Calculated properties

Compound; Symmetry; Case; experiment; Theory; Remark; Result
SrCd₄Se₂S₃; Immm, orthorhombic; -; -; PET-OMAD-S (machine-learned potential); -; lowest zone-centre optic mode frequency (negative when imaginary) -30.78 cm⁻¹
ZnHfO₃; Pnma, orthorhombic; -; -; HSE06; -; calculated minimum vertical band gap 4.719 eV
CaScTeSe; R3m; -; -; r2SCAN; -; mean atomic volume 26 Å³/atom
CaCdO₂; R3̄m, rhombohedral; -; Cd0.5Ca0.5O (alloy, Fm-3m): optical gap 2.83 eV; PBEsol; -; calculated minimum vertical band gap 2.432 eV
BaAu₂Sn₂; P2₁/m, monoclinic; -; -; PET-OMat-S (machine-learned potential); -; bulk modulus B_0 56 GPa
Li2AlIrO4; P2/m; -; -; N12; -; mean atomic volume 9 Å³/atom
PtSe₂O₈; C2/m, monoclinic; -; -; rVV10; doubtful: it relaxed to a cell whose proportions differ from the given one's by over 8%; electron band mass 1.74 m0
TiAl₂; P2₁/m, monoclinic; -; -; r2SCAN; -; "average DOS within approximately ±0.2 eV of the Fermi level 0.664 states/eV per atom; orientationally averaged unscreened plasma frequency 3.734 eV; ρ × λ (directional average) 13.47 10⁻¹⁶ Ω m²"
Sc5Co4Fe; P4/mmm; -; -; r2SCAN; -; magnetic moment 0.3 μ_B/atom
La₃Zn₂Ge; P4/mmm, tetragonal; -; -; PBEsol; -; formation energy per atom -0.4 eV atom⁻¹
AlSH; P1, triclinic; -; -; optB88-vdW; doubtful: the cell isn't fully relaxed; calculated bandgap 2.1 eV
Al₂TeSe₄; I4/m, tetragonal; +2% biaxial strain in the (001) plane; -; HSE06; -; calculated bandgap 2.2 eV